Al2BP3 [Imm2], +2.25% biaxial strain in the (001) plane
functional: SOGGA11
energy relative to the unstrained structure: 8.544 meV atom⁻¹
average in-plane stress (σ$_{xx}$ + σ$_{yy}$)/2 (tensile > 0): 3.500 GPa

tetragonal AgMg$_{2}$GaS$_{4}$ [I-42m]
functional: DD-RSH-CAM
calculated VBM–CBM gap: 4.02 eV

rhombohedral Mg$_{4}$SnSe$_{2}$Te$_{3}$ [R3m], -2% biaxial strain in the (0001) plane
functional: DFT-r2SCAN
calculated direct band gap: 1.708 eV

tetragonal Sb$_{2}$S [P4/nmm]
functional: HSE06+D3(BJ)
V/N: 22.9 Å3/atom

trigonal Cd$_{3}$Hg$_{2}$Zn$_{3}$S$_{8}$ [P3m1]
functional: DFT-HSE06
lowest zone-center optical phonon frequency (negative if imaginary): 19.29 1/cm

orthorhombic CdSiPBi [I2$_{1}$2$_{1}$2$_{1}$], +2.4% uniaxial strain along [010]
functional: PET-OMat-S (machine-learned potential)
energy relative to the unstrained structure: 1.980 meV atom⁻¹
applied uniaxial stress (σ > 0 for tension): 0.988 GPa

orthorhombic ScMo$_{2}$B$_{4}$ [Immm]
functional: optB88-vdW
density of states N(E) averaged over approximately E$_{F}$ ± 0.2 eV: 0.245 states/eV per atom

monoclinic MgAg$_{2}$Al$_{2}$ [C2/m], +1.2% biaxial strain in the (001) plane
functional: DFT (LDA)
remark: doubtful
energy relative to the unstrained structure: 1.361 meV atom⁻¹

trigonal Sc$_{2}$HfCu$_{2}$ [P-3m1], on the lattice of Sc2HfIr2
functional: HSEsol
calculated VBM–CBM gap: 0.00 eV

α-nitrogen [Pa-3]
functional: HSE06+D3
calculated VBM–CBM gap: 9.57 eV
experiment: N2 (Pa-3): optical gap = 8.5 eV (film, 6 K, VUV absorption)

AlInGa2S4Se2 [P1]
functional: r2SCAN+D3(BJ)
calculated VBM–CBM gap: 1.16 eV

BaMgTe2 [R-3m]
functional: DFT-PBEsol
static dielectric constant ε$_{0}$: 17.1